AlHfN3Ti3 [P-6m2], [11-20] axis strained by +2%, remaining dimensions unchanged by PET-OMat-S (machine-learned potential) → E_strain 5.033 meV per atom, uniaxial stress (+ tensile, − compressive) 6.564 GPa
GaS, two-dimensional structure by PBE → conduction-band effective mass 0.22 m0
Al2AsBN4 [Cm] by PET-MAD-S 1.6+D3(BJ) (machine-learned potential) → lowest ω_opt(Γ) (< 0 if imaginary) 55.99 1/cm
Cl6FeSc, two-dimensional structure, both in-plane lattice constants changed by -1% by HSE06 → highest spin magnetic moment among all atomic sites 4.074 Bohr magnetons
MoSSe3W [P3m1], (0001) biaxial strain, ε = +3% by PBE+D3(BJ) (remark: doubtful: the gap is so narrow that the bands may be inverted) → directionally averaged hole effective mass (harmonic mean) 0.698 m0
Mo2N4TaW [Pmm2] by PET-OMAD-S (machine-learned potential) → compression modulus 337 GPa
rosiaite-type O6Sb2Sr, (0001) plane strained biaxially by +3%, remaining dimensions unchanged by HSE06@PBE → theoretical minimum direct band gap 4.016 eV
AgFeO2 [Cmcm], +2% uniaxial strain along [100] by HSE03 → net magnetic moment μ 0.0 μ_B/atom
BCo3N3 [P4/mmm] by rVV10 (remark: not the ground state; doubtful) → atomic volume 9 Å3/atom
AuGaS2 [C2/m] by PBE → density of states within about 0.2 eV of the Fermi energy 0.289 states/eV per atom, average electron speed at the Fermi level 5.502 10⁵ m/s
Mg2NbO6Sc [P4/mmm] by r2SCAN+rVV10 (remark: doubtful) → directionally averaged hole effective mass (harmonic mean) 1.749 m0
ordered Cd0.5Zn0.5Te [P-4m2] by HSE06@PBE → theoretical minimum direct band gap 1.492 eV
InN [P63/mmc] by PBE+D3(BJ) → compression modulus 155 GPa; vs experiment: InN (P63mc): bulk modulus 126 GPa (powder)
AsIMg2 [R3m], +3% strain applied along the [11-20] axis by PBEsol (remark: without LO-TO splitting) → highest optical phonon frequency at Γ 342 1/cm
ordered In0.75Ga0.25N [P-43m] by MACE-MPA-0 (machine-learned potential) → atomic volume 15 Å3/atom
TaHfCN [R3m] by PET-OMAD-S (machine-learned potential) → atomic volume 11 Å3/atom
MoReSe4 [P-6m2] by LDA (VWN) → theoretical E_g 0.0 eV
ordered HgTe0.5S0.5 [R-3m] by PBEsol → density ρ 9.804 g/cm3, average nearest-neighbor distance 2.829 Å, a-axis lattice constant 4.035 Å, c-axis lattice parameter 20.21 Å, mean Hg-site bond distance (CN = 6) 2.878 Å
KLiSe [P4/nmm], +1.6% strain applied along the [100] axis by PBE+D4 (remark: without LO-TO splitting) → highest optical phonon frequency at Γ 365 1/cm
Al2B3N6Sc [P31m] by LAK → E_form -1.0 eV atom⁻¹
ordered Hg0.5Zn0.5S [P3m1], +1.5% strain applied along the [11-20] axis by PBEsol (remark: without LO-TO splitting) → highest optical phonon frequency at Γ 324 1/cm
Te-I by GW (G₀W₀@PBEsol) → theoretical minimum direct band gap 0.456 eV; vs experiment: band gap 0.33 eV (0 K)
Fe3Zn4 [C2/m] by MACE-MPA-0 (machine-learned potential) (remark: doubtful: it relaxed to a cell whose proportions differ from the given one's by over 8%; without LO-TO splitting) → highest optical phonon frequency at Γ 214 1/cm
ordered Sc0.75Al0.25N [Pm], +3% strain applied along the [100] axis by PBE → longest Sc–X distance (X = first-shell neighbor) 2.469 Å, average transverse strain -0.830 %